compound; space group; case; theory; remark; result; experiment
diamond-cubic Ge (001) surface; -; 7.1 Å film, hydrogen-capped; DFT (PBEsol); -; ionization potential 4.93 eV; -
ordered AlP₀.₇₅As₀.₂₅; Amm2, no. 38; neutral phosphorus vacancy defect (Vac(P)) (site 1 of 2), 32-atom cell; DFT-LDA; doubtful; "net spin moment of the cell 0.331 μB; largest spin moment on one atom 0.080 μB"; -
ordered Sc₀.₆Ga₀.₄N; C2/m, no. 12; -; DFT (PBEsol); -; static dielectric constant 117.3; -
ordered MoSe₁.₅Te₀.₅; P3m1, no. 156; selenium-site nitrogen (N(Se)) (site 3 of 3), under -1.5% of biaxial strain in the (0001) plane, 1 in 12; r2SCAN+D3(BJ); doubtful: it includes the strain energy of another functional's geometry; substitution energy 1.15 eV; -
MgO₃Si (001) surface; C2/m, no. 12; 5.6 Å film; DFT (r2SCAN); -; calculated smallest direct gap 3.601 eV; bulk MgO3Si (enstatite, Pbca): band gap 8.8 eV (300 K, normal-incidence specular reflectance)
BiO₄Y; I4₁/amd, no. 141; yttrium-site lead (Pb(Y)), 1 in 4; DFT (PBE); -; substitution energy 7.22 eV; -
Be₂Co₄GaGe (11-20) surface; R-3m, no. 166; 9.6 Å film; DFT (PBE); -; density of states within about 0.2 eV of the Fermi level 0.642 states/eV per atom; -
ordered Hf₀.₈Zr₀.₂N (010) surface; Immm, no. 71; 4.5 Å film; DFT (PBE); -; "mean distance to the nearest neighbour 2.223 Å; distance between the film's outermost nuclei 2.452 Å; shortest distance between two atoms 2.183 Å"; -
MoNbSe₈W₂; Pmm2, no. 25; neutral selenium vacancy defect (Vac(Se)) (next to 1 Mo and 2 W), 24-atom cell; rev-vdW-DF2; -; density of states within about 0.4 eV of the Fermi level 0.382 states/eV per atom; -
S₂Se₂SnTi; P3m1, no. 156; -; PBE+D3(BJ); -; "lattice constant a 3.586 Å; lattice constant c 11.85 Å"; -
AlLiO₈W₂; P2, no. 3; neutral aluminum self-interstitial (Alᵢ), 24-atom cell; mBJ; -; "calculated widest gap near the Fermi level 2.017 eV; calculated gap between filled and empty levels 0.624 eV"; -
AlGaInN₃; Cm, no. 8; -; DFT (PBEsol); -; formation energy -0.64 eV per atom; -
In2Te3; R-3m; -; r2SCAN+rVV10; -; density of states within about 0.2 eV of the Fermi level 0.218 states/eV per atom; -
LaAgO2; R-3m; Ba substituting for La, 1 in 7; DFT (PBE); -; substitution energy 3.78 eV; -
α-O₃Rh₂; -; -; MACE-MPA-0 (machine-learned potential); -; formation energy -0.81 eV per atom; O3Rh2 (phase not stated): formation enthalpy -91.5 kcal/mol (298 K)
GaAl4Sb5; Imm2; (100) surface, 8.7 Å film; PET-OMAD-S+D3(BJ) (machine-learned potential); -; surface energy 0.83 J/m²; -
CNTi₂ (10-10) surface; P-3m1, no. 164; 10.4 Å film; DFT (PBE); -; "mean distance to the nearest neighbour 2.098 Å; distance between the film's outermost nuclei 8.956 Å; shortest distance between two atoms 2.050 Å"; -
AlGaO₃ (100) surface; Pmn2₁, no. 31; 10.7 Å film; PBE+D3(BJ); doubtful: the cells may differ in a second way, such as a distortion that only some of them made, so their differences needn't come from the stated change; calculated band gap 2.49 eV; AlGaO3 (alloy, R-3c): band gap 6.45 eV (film, XPS energy-loss onset)
ordered W₀.₅Mo₀.₅S₀.₅Te₁.₅; Pmc2₁, no. 26; two-dimensional structure, 2 layers; HSE06@PBE; -; calculated smallest direct gap 1.263 eV; -
Hg2SeTe; R3m; (11-20) surface, 9.1 Å film; RPBE; -; ionization potential 4.96 eV; -
PtPb4; Ccce; -; DFT (PBE); doubtful; density of states within about 0.4 eV of the Fermi level 0.495 states/eV per atom; -
ordered NbS₀.₅Se₁.₅; P3m1, no. 156; sulfur-site phosphorus (P(S)), 1 in 4; PBE+D2; doubtful: it includes the strain energy of another functional's geometry; substitution energy 1.66 eV; -
rocksalt ClNa (110) surface; -; 12.1 Å film; PBE+D3(BJ); -; ionization potential 6.29 eV; ClNa (Fm-3m): ionisation energy 8.54 eV (photoelectric threshold)
SrAu2Se4; I41/a; neutral H interstitial, 28-atom cell, from the pure elements; PET-OMat-S (machine-learned potential); -; formation energy 0.37 eV; -